First-principles data

Task: estimate the M05 result for AtCl3 (Cmc2_1, orthorhombic).
Answer: theoretical smallest direct gap 3.291 eV

Q: What does DD-PBE0 give for LuVO4 (I4_1/amd, tetragonal) (at the lattice parameters of BiVO4)?
A: The theoretical smallest direct gap is 4.913 eV.
When unstrained LuVO4 (I41/amd) is measured, the band gap is 3.87 eV (luminescence excitation spectra).

Q: What does rSCAN give for Rb2Ca2AsSb (P4mm)?
A: The theoretical smallest direct gap is 1.862 eV.

Q: What does DFT-HSE06 give for CsAgTe (P-6m2, hexagonal)?
A: The theoretical smallest direct gap is 1.438 eV.

Q: What does DFT-HSE06 give for Na2HgSnS3Te (Cm, monoclinic) (at the lattice parameters of Ag2HgSnS3Te)?
A: The theoretical smallest direct gap is 1.811 eV.

Q: What does DFT-HSE06 give for LiNaMoO4 (I-4, tetragonal)?
A: The theoretical smallest direct gap is 6.240 eV.

Q: What does DFT-r2SCAN give for galena (PbS) (Fm-3m, cubic) (uniaxial strain ∥ [110]: +1%, transverse dimensions constant)?
A: The theoretical smallest direct gap is 0.718 eV.
When unstrained PbS (rocksalt, Fm-3m) is measured, the smallest direct gap is 0.41 eV (300 K, direct).

Q: What does PBE0 give for Li2ZnSi (F-43m, cubic)?
A: The theoretical smallest direct gap is 2.289 eV.

Q: What does DFT-HSE06 give for Pb3Zn2S2Se3 (R3m)?
A: The theoretical smallest direct gap is 1.246 eV and the hole mass (harmonic mean over directions) is 0.520 m_e.

Task: estimate the rev-vdW-DF2 result for rhombohedral Bi2Te3 (R-3m).
Answer: theoretical smallest direct gap 0.303 eV
When it is measured, the smallest direct gap is 0.18 eV.

Q: What does RS-DDH give for rhombohedral BaTiO3 (ε_biax = +1% in the (10-10) plane)?
A: The theoretical smallest direct gap is 4.325 eV.
Experimentally, unstrained BaTiO3 (tetragonal, P4mm) has a smallest direct gap of 3.05 eV (single crystal, 298 K, from k^2 extrapolation, optical absorption edge).

Q: What does DFT-HSE06 give for GaB2P3 (P3m1) (at 8 GPa)?
A: The theoretical smallest direct gap is 2.196 eV.

Q: What does BLYP give for CsCdP (P4/nmm, tetragonal)?
A: The theoretical smallest direct gap is 0.453 eV.

Q: What does DFT-HSE06 give for LiHSe (Cc) (-0.8% uniaxial strain along [001])?
A: The theoretical smallest direct gap is 3.822 eV, the energy relative to the unstrained cell is 0.089 meV/atom and the uniaxial stress, positive in tension is -0.198 GPa.

Task: estimate the DD-r²SCANH result for MgO2 (Pa-3) (-1.5% uniaxial strain along [001]).
Answer: theoretical smallest direct gap 9.101 eV
In the lab, MgO2 (Pa-3) shows an optical gap of 4.41 eV (nanostructure, UV-Vis absorption).

Task: estimate the DFT-r2SCAN result for RbSnAlF6 (P1, triclinic) (remark: doubtful).
Answer: theoretical smallest direct gap 5.511 eV

Q: What does LC-ωPBE give for Y2Ga2AlAs5 (R3m, rhombohedral)?
A: The theoretical smallest direct gap is 5.669 eV.

Task: estimate the HSE06+D3(BJ) result for WSSe (R3m, rhombohedral) (external pressure of 2 GPa).
Answer: theoretical smallest direct gap 2.272 eV
When WSSe (alloy, P63/mmc) is measured, the optical gap is 1.77 eV (1 layer, micro-photoluminescence peak).

Task: estimate the HISS+SOC result for CaAg2GeS4 (I222, orthorhombic).
Answer: theoretical smallest direct gap 2.147 eV and hole mass (harmonic mean over directions) 0.400 m_e

Task: estimate the DFT-HSE06 result for LiLa2NbO6 (P21/c) (+1% biaxial strain in the (001) plane, other dimensions held).
Answer: theoretical smallest direct gap 5.160 eV

Task: estimate the rev-vdW-DF2 result for CaSc2ZrO6 (R3) (at 2.5 GPa).
Answer: theoretical smallest direct gap 4.484 eV

Task: estimate the PBE0 result for CaMg5Sb4 (P-3m1, trigonal) (at the lattice parameters of CaMg5As4).
Answer: theoretical smallest direct gap 2.794 eV

Task: estimate the DFT-r2SCAN result for LuAu2GaS4 (I-4, tetragonal).
Answer: theoretical smallest direct gap 1.187 eV

Task: estimate the GW (G0W0 from r²SCAN) result for 3R-GaSe (strained +3% in shear between [11-20] and [1-100]).
Answer: theoretical smallest direct gap 2.273 eV
As measured, unstrained GaSe (R3m) has a band gap of 2.1 eV (Photoluminescence).